Simulation summary

trigonal Zr₃Si₅C₈ (P3m1) (uniaxially strained by +2% along [0001]) was studied in PBE, where its atomic volume equals 12.8 Å3/atom.
Within PBEsol, c-BAs is found to have an atomic volume of 13.6 Å3/atom. Experiment gives it a volume of 13.63 Å³/atom (diffraction).